When the (010) surface of Nb2AsP (No. 7) (slab thickness = 14.3 Å) is calculated with WC, the IP is 3.91 eV.
When In3GaTe2Se2 (No. 5) is calculated with DFT (PBEsol), the lowest q = 0 optical phonon frequency ν_opt (minus sign if imaginary) is -38.14 cm^-1.
When the (010) surface of CsK4 (No. 12) (slab thickness = 11.0 Å) is calculated with DFT (r2SCAN), the specific surface energy is 0.10 J/m².
When V substituting for Ti in TiTaSi4 (F222) (1 in 6) is calculated with PET-OMat-S (machine-learned potential), the ΔE_sub is 0.37 eV.
We ran DFT (PBEsol) on the (010) surface of ScNbGa2Sb2 (No. 38) (slab thickness = 3.9 Å) and found that its ⟨dNN⟩ is 2.722 Å, its height difference between the highest and lowest nuclei in the film is 3.655 Å and its shortest nearest-neighbor distance is 2.671 Å.
We ran DFT (PBEsol) on Au at the Ni position (Au_Ni) (site 1 of 2) in Ni3Fe (No. 139) (1 of 24 replaced) and found that its density of states within about 0.4 eV of the Fermi energy is 0.961 states/eV per atom, its electron spin polarization in an energy window around EF is -54.48 %, its total spin magnetic moment of the cell is 35.79 μ_B and its maximum local spin moment is 2.768 μ_B.
We ran DFT (r2SCAN) on the (11-20) surface of ZrWC2 (No. 187) (slab thickness = 9.3 Å) and found that its density of states within about 0.2 eV of the Fermi energy is 0.427 states/eV per atom.
When the (11-20) surface of CaFCl (No. 194) (slab thickness = 9.8 Å) is calculated with HSE06@PBE, the electron affinity is 1.21 eV.
When RbFe2As2 (No. 139) is calculated with DFT (PBE), the density of states within about 0.2 eV of the Fermi energy is 0.789 states/eV per atom, the electron spin polarization in an energy window around EF is -63.58 % and the maximum local spin moment is 0.960 μ_B.
We ran DFT (PBEsol) on the (100) surface of Nb2CN (No. 44) (slab thickness = 8.9 Å) and found that its work function Φ is 4.00 eV.
When a two-dimensional crystal of W2Mo2Se7Te (No. 6) (1 monolayer) is calculated with PBE+D3(BJ), the calculated VBM–CBM gap is 1.46 eV.
We ran optB86b-vdW on the (10-10) surface of L11 NiCu (slab thickness = 5.8 Å) and found that its work function Φ is 4.93 eV.
When the (11-20) surface of GaAl3N4 (P3m1) (6.3 Å film) is calculated with DFT (PBEsol), the electron affinity is 3.38 eV.
When S at the N position (S_N) in Ti2MoCN2 (No. 187) (1 of 8 replaced) is calculated with DFT (PBEsol), the density of states within about 0.4 eV of the Fermi energy is 0.559 states/eV per atom.
We ran PBE+D3(BJ) on a two-dimensional crystal of 6H-CdI2 (No. 156) (number of layers: 3) and found that its electron affinity is 3.95 eV.
Measurements on bulk Bi2Te1.5S1.5 (alloy, R-3m) find a band gap of 0.2 eV (ARPES at 10-80 K). We ran DFT (LDA) on a sheet of Bi4S3Te3 (C2/m) (2 layers) and found that its calculated VBM–CBM gap is 0.54 eV.
We ran DFT (PBEsol) on Co at the Ni position (Co_Ni) in TiNiSi4 (No. 166) (1 of 4 replaced) and found that its unit-cell parameter a is 3.634 Å, its c is 22.67 Å, its mean dopant-site bond length (CN = 8) is 2.299 Å and its ΔV_atom/V_atom is -0.278 %.
When Ta at the Cr position (Ta_Cr) in BaSrCr2O6 (No. 225) (1 of 8 replaced) is calculated with DFT (PBEsol), the total spin magnetic moment of the cell is 1.112 μ_B and the maximum local spin moment is 1.858 μ_B.
We ran DFT (PBE) on Se at the N position (Se_N) in zinc blende GaN (No. 216) (1 of 16 replaced) (remark: doubtful) and found that its ΔE_sub is 2.61 eV.
We ran WC on the (100) surface of KAuS (No. 63) (slab thickness = 12.5 Å) and found that its IP is 4.47 eV.
When N at the C position (N_C) in ScAlCO (No. 166) (1 of 8 replaced) is calculated with DFT (r2SCAN), the unit-cell parameter a is 3.257 Å, the c is 30.18 Å, the mean dopant-site bond length (CN = 3) is 1.980 Å and the ΔV_atom/V_atom is -0.768 %.
Experiment gives bulk Sn3N4 (Fd-3m) a band gap of 1.6 eV (powder, soft X-ray absorption and emission spectroscopy). When the (0001) surface of beta-Sn3N4 (slab thickness = 3.4 Å) is calculated with hybrid DFT (HSE06), the calculated minimum direct energy gap is 2.438 eV.
We ran vdW-DF-cx on the (010) surface of Ag3In2BiO6 (C2/m) (15.3 Å film) and found that its IP is 5.03 eV.
When the (110) surface of α-WB (No. 141) (slab thickness = 5.6 Å) is calculated with DFT (r2SCAN), the work function Φ is 4.72 eV.